First-principles data

We ran r2SCAN meta-GGA on KF₃ in R3̄m and found that its formation energy from the elements is -1.6 eV per atom.
When CsBrF₂ in C2/m is calculated with DFT (PBEsol), the volume per atom is 31 A^3/atom.
When Zn₄SSeTe₂ in P3m1 is calculated with DFT-LDA, the reciprocal of the direction-averaged inverse hole effective mass is 0.182 m₀.
When BaSr5SSe3Te2 in Cm is calculated with vdW-DF-cx, the calculated bandgap is 1.8 eV.
We ran r2SCAN meta-GGA on Ti₂MoB₂ in P4/mbm and found that its phonon resistivity ρph perpendicular to c at T = 300 K is 19.97 μΩ cm, its phonon contribution to the c-axis resistivity at 300 K is 7.980 μΩ cm, its λ is 0.365 and its electronic mean free path at T = 300 K is 8.103 nm.
We ran AM05 on Mo in Im-3m (+1.5% uniaxial strain along [001]) and found that its volume per atom is 15 A^3/atom. When unstrained Mo (Im-3m) is measured, the volume is 15.57 Å³/atom (diffraction).
When Ni₅SiP in P4/mmm is calculated with HSEsol, the DOS within ~0.2 eV of EF is 0.396 states/eV per atom.
We ran DFT-LDA on Ti₂PdAg in Fm3̄m (on the lattice of Sc2PdAg) and found that its total magnetic moment per atom is 0.0 μ_B/atom.
We ran PBEsol+DMFT on hexagonal Fe₃Sn (-2.4% biaxial strain in the (0001) plane) and found that its highest long-lived on-site d-electron moment in the paramagnetic (PM) phase is 1.800 μB, its largest instantaneous d-electron local moment is 2.329 μB and its mass enhancement m*/m is 4.786.
When CaPdH6 in R-3m is calculated with PBEsol+SOC, the elastic constant C13 is 22.29 GPa, the elastic constant C33 is 79.73 GPa, the elastic constant C44 is 25.40 GPa, the Poisson's ratio (Voigt–Reuss–Hill average) is 0.227, the aggregate compressional wave velocity VP is 4.785 km s⁻¹ and the vt (polycrystal) is 2.845 km s⁻¹.
We ran DFT (PBEsol) on Sc₄SnC₂Se in P6̄m2 and found that its volume per atom is 17 A^3/atom.
We ran DFT (PBEsol) on Er₃InO in Pm3̄m and found that its cell length a is 4.730 Å, its crystal density is 9.925 g cm⁻³ and its mean nearest-neighbour distance is 2.561 Å.
We ran DFT (PBEsol) on CoNi₃Si₈ in Pm3̄m and found that its DOS within ~0.4 eV of EF is 0.171 states/eV per atom.
We ran HSE06 hybrid DFT on Al₆TeO₁₂ in R3̄ and found that its minimum optical phonon frequency ω_min at the Γ point (imaginary modes negative) is 240.3 cm-1.
We ran DFT-LDA on Zr₂CuAs₄ in P4̄m2 and found that its DOS within ~0.2 eV of EF is 0.248 states/eV per atom.
When CuAuIn₂ in P4/mmm (at 10 GPa) is calculated with r2SCAN meta-GGA (remark: without LO-TO splitting), the highest Γ-point phonon frequency is 229 cm-1.